DFT results

- beta-gallium oxide in C2/m: r2SCAN+rVV10 net moment 0.00 μB per atom
- ferric chloride in R-3c: r2SCANh largest atomic moment 4.01 μB, magnetisation 0.00 T, lead of parallel spins over the best other order -145 meV per magnetic atom [expt.: FeCl3 (rhombohedral): ordered moment 4.3 μB (for Fe, neutron diffraction)]
- elpasolite Cs2KScCl6: r2SCAN0 energy of formation -2.46 eV per atom
- Ba3P14 in P-3m1: r2SCAN+rVV10 volume 27.0 Å³ per atom [expt.: Ba3P14 (P21/c): volume 24.94 Å³/atom (diffraction)]
- RbBiHf2O6 in Amm2: PBEsol, harmonic lowest optical phonon at Γ (negative if imaginary) by PBEsol 49 cm⁻¹, highest phonon at Γ without the LO shift by PBEsol 746 cm⁻¹, lowest phonon among the waves that double the cell (negative if imaginary) by PBEsol -69 cm⁻¹, most imaginary phonon (negative, or 0 if there is none) by PBEsol -69 cm⁻¹, top of the phonon spectrum by PBEsol 806 cm⁻¹
- CaCoC in P42/mmc, non-spin-polarized: r2SCAN energy of formation 0.20 eV per atom
- LiBaSb in P-6m2: r2SCAN energy of formation -1.10 eV per atom
- CuMnF4 in Pc: r2SCAN+U largest atomic moment 4.21 μB, magnetisation 0.64 T, lead of parallel spins over the best other order -40 meV per magnetic atom
- YNb2Mo2Fe8 in P6/mmm: r2SCAN energy of formation 0.02 eV per atom
- KNiSn in P4/nmm: r2SCAN energy of formation -0.12 eV per atom
- Yb2InTaO6 in R3: r2SCAN+U volume 12.9 Å³ per atom
- BaSi2As2 in P42mc: HSE06 calculated band gap 0.81 eV
- BaZnAs2 in Imm2: r2SCANh calculated least direct gap 0.59 eV, density 5.79 g/cm³
- Li7Mo4N8 in R-3m: r2SCAN volume 8.9 Å³ per atom
- Cr2VS4 in Cm: r2SCAN energy of formation -1.10 eV per atom
- CeNi2Sn2 in I4/mmm: r2SCAN density 8.05 g/cm³, energy above competing phases 62 meV/atom, cohesive energy 4.44 eV/atom, states at Fermi level 0.82 per eV per atom
- BaCaSn in Pnma: HSE06 with spin-orbit coupling calculated band gap 0.56 eV
- RbOH·2H2O in I4mm: r2SCAN+D3 volume 9.5 Å³ per atom
- Mn3Fe3W2O12 in P1: HSE06 band gap by HSE06 1.96 eV
- HfONH in Pnma: HSE06 calculated least direct gap 4.30 eV
- RbCd(CO3)F in P-6c2: DD-r2SCANH with spin-orbit coupling calculated band gap 7.46 eV [expt.: band gap 5.05 eV (powder, 295 K, UV-vis diffuse reflectance)]
- CsTlMnCl6 in F-43m: PBE+U largest atomic moment 4.46 μB, magnetisation 0.00 T, size of the spin polarisation at Fermi level 0.0 %, lead of parallel spins over the best other order -32 meV per magnetic atom
- HfTaTeI7 in P-1: r2SCAN+D4 volume 39.2 Å³ per atom
- RbOsO3 in R-3m: r2SCAN volume 14.4 Å³ per atom